Calculations on a sheet of HfSn2S6 (P-31m) (2 layers) with HISS yield a computed minimum vertical band gap of 2.389 eV.

With DFT-r2SCAN, we obtain for an ordered In0.8Ga0.2As(11-20) slab (R3m) (8.5 Å film) a computed minimum vertical band gap of 1.218 eV. Experiment gives In0.8Ga0.2As (alloy, zinc blende, F-43m) a band gap of 0.55 eV (film, 77 K, photoluminescence).

Calculations on a two-dimensional structure of At (Cmce) (2 layers) with HSE12s yield a computed minimum vertical band gap of 1.628 eV.

Calculations on a PbS2(010) slab (Pnnm) (10.5 Å film) with HISS yield a computed minimum vertical band gap of 1.703 eV.

Calculations on a K3BP2(110) slab (C2/c) (12.3 Å film) with DFT-r2SCAN yield a computed minimum vertical band gap of 1.946 eV.

Calculations on clinopyroxene CaZnGe2O6 (C2/c) with DFT-HSE06 yield a computed minimum vertical band gap of 4.690 eV.

Calculations on ScCuOS (P4/nmm) with DFT-HSE06 yield a computed minimum vertical band gap of 2.791 eV and a directionally averaged hole effective mass (harmonic mean) of 0.728 m_e.

Calculations on an ordered AlP0.5As0.25Sb0.25(11-20) slab (P3m1) (6.0 Å film) with DFT-HSE06 yield a computed minimum vertical band gap of 1.353 eV.

With DFT-HSE06, we obtain for a MgHN(110) slab (Ama2) (5.3 Å film) a computed minimum vertical band gap of 3.068 eV.

With N12-SX, we obtain for HfTi2SiO8 (Imm2) a computed minimum vertical band gap of 3.525 eV.

With DFT (LDA), we obtain for a BiInF6(11-20) slab (R-3) (11.7 Å film) a computed minimum vertical band gap of 4.126 eV.

Calculations on a Mg5CdS6(010) slab (C2/m) (5.5 Å film) with DFT-HSE06 yield a computed minimum vertical band gap of 1.229 eV.